Simulation summary

Experimentally, ThS2 (Pnma) has a volume of 22.25 Å³/atom (diffraction). We ran PET-OMat (a learned potential that was trained on PBE), at its own relaxed structure and not DFT's on cotunnite-type ThS2 and found that its cell volume per atom is 22.6 Å³ per atom.
When Na2Zn3(SeO3)4 (#15) is calculated with DFT-PBEsol, the a-axis lattice constant is 12.265 Å, the lattice parameter b is 6.651 Å, the unit cell dimension c is 14.702 Å and the β is 90.15 °.
We ran SCAN on β-Cs2SO4 (remark: without LO-TO splitting) and found that its highest Γ-point phonon frequency is 1138 cm-1.
Experimentally, CuH (P63mc) has a bulk modulus of 72 GPa (wurtzite, powder, equation of state from earlier experiment). When wurtzite CuH is calculated with BLYP, the B0 is 91 GPa.
Experimentally, ThC (Fm-3m) has a formation enthalpy of -29.6 kcal/mol (single crystal, 298 K). When rock salt ThC is calculated with DFT-PBE, the ΔHf is -0.28 eV atom⁻¹.
We ran revPBE on BaMn2P2 (I4/mmm) and found that its rigidity modulus μ of the isotropic aggregate is 35.2 GPa, its polycrystalline Young's modulus E is 85.5 GPa, its ν_iso is 0.215, its C11 is 115 GPa, its C12 is 14.4 GPa and its C13 is 27.3 GPa.
We ran AM05 on Ti2Ag (#139) and found that its cell volume per atom is 16.6 Å³ per atom.
In the lab, Pt2Al3 (P-3m1) shows a = 4.207, c = 5.173 Å (Ni2Al3 type, powder XRD with LaB6 standard). We ran PBE+D3 on Pt2Al3 (#164) and found that its a-axis lattice constant is 4.193 Å and its unit cell dimension c is 5.186 Å.
When Li2B4O7 (I41cd) is measured, a = 9.477 Å. We ran vdW-DF3-opt2 on Li2B4O7 (#110) and found that its a-axis lattice constant is 9.450 Å and its unit cell dimension c is 10.348 Å.
We ran AM05 on vacancy-ordered double perovskite Cs2TeBr6 (Fm-3m) and found that its ΔHf is -1.09 eV atom⁻¹.
We ran PBE+D3 on NdVO4 (I41/amd) and found that its ΔHf is -3.01 eV atom⁻¹.
Experimentally, CdMoTeO6 (P-421m) has a = 5.284, c = 9.059 Å (powder X-ray diffraction). When CdMoTeO6 (P-421m) is calculated with r2SCAN+rVV10, the a-axis lattice constant is 5.261 Å and the unit cell dimension c is 8.991 Å.
As measured, Co2TiGa (Fm-3m) has a volume of 12.47 Å³/atom (diffraction). We ran rev-vdW-DF2 on Co2TiGa (Fm-3m) and found that its cell volume per atom is 12.2 Å³ per atom.
Measurements on PtAs2 (Pa-3) find a volume of 17.71 Å³/atom (diffraction). We ran hybrid DFT (HSE06) on PtAs2 (Pa-3) and found that its cell volume per atom is 17.8 Å³ per atom.
As measured, RbCu2VS4 (Ama2) has a volume of 22.71 Å³/atom (293 K, diffraction). We ran revTPSS on RbCu2VS4 (Ama2) and found that its cell volume per atom is 23.1 Å³ per atom.
When MoF5 (C2/m) is calculated with r2SCANh, the theoretical band gap is 1.93 eV.
We ran CAM-B3LYP on CeWO4Cl (#7) (on the r2SCAN+U structure) and found that its theoretical Eg^dir is 6.29 eV.
In the lab, BaZrO3 (Pm-3m) shows a volume of 14.73 Å³/atom (diffraction). We ran HSE06+D3 on cubic BaZrO3 (#221) and found that its cell volume per atom is 14.4 Å³ per atom.
In experiments on AgAuTe4 (P2/c), the bulk modulus is 41.1 GPa (low-pressure monoclinic P2/c, single crystal, 300 K, high-pressure XRD). We ran HSE06+D3 on sylvanite (AgAuTe4) and found that its B0 is 46 GPa.
When Mg2Si (Fm-3m) is measured, the shear modulus is 47.6 GPa (Voigt average from measured stiffnesses), the Young's modulus is 120 GPa (antifluorite), the Poisson's ratio is 0.18, the C11 is 121 GPa and the C12 is 22 GPa (300 K). When antifluorite Mg2Si is calculated with OFR2, the rigidity modulus μ of the isotropic aggregate is 49.7 GPa, the polycrystalline Young's modulus E is 117 GPa, the ν_iso is 0.173, the C11 is 126 GPa, the C12 is 25.8 GPa and the C13 is 25.8 GPa.
Measurements on NaSc(SeO3)2 (Pnma) find a volume of 14.24 Å³/atom (298 K, diffraction). When NaSc(SeO3)2 (#62) is calculated with revTPSS, the cell volume per atom is 14.6 Å³ per atom.
In experiments on Y2O3 (Ia-3), the band gap is 5.6 eV (cubic). We ran r2SCANh on cubic Y2O3 (on the r2SCAN structure) and found that its theoretical Eg^dir is 5.50 eV.
When half-Heusler HfNiSn (#216) is calculated with RPBE, the B0 is 119 GPa.
When baghdadite (Ca3ZrSi2O9) is calculated with revPBE+D3, the ΔHf is -3.13 eV atom⁻¹.